r2SCAN+D3(BJ) predicts that titanium sulfide (TiS3) [P21/m] has an average volume per atom of 18.4 A^3/atom. Measurements on it find a volume of 18.12 Å³/atom (293 K, diffraction).
r2SCAN+rVV10 gives AlZr4InC2 [P-6m2] an average volume per atom of 17.8 A^3/atom.
HSE06 gives calcium cobalt oxide (CaCo2O6) [P-31m] (uniaxial strain ε = +2.25% along [11-20]) (remark: doubtful: the cells may be in different spin or electronic states, so their differences needn't come from the stated change) an average volume per atom of 11.4 A^3/atom.
HSE06 gives ZrPd2Al intermetallic [Immm] an average volume per atom of 16.6 A^3/atom.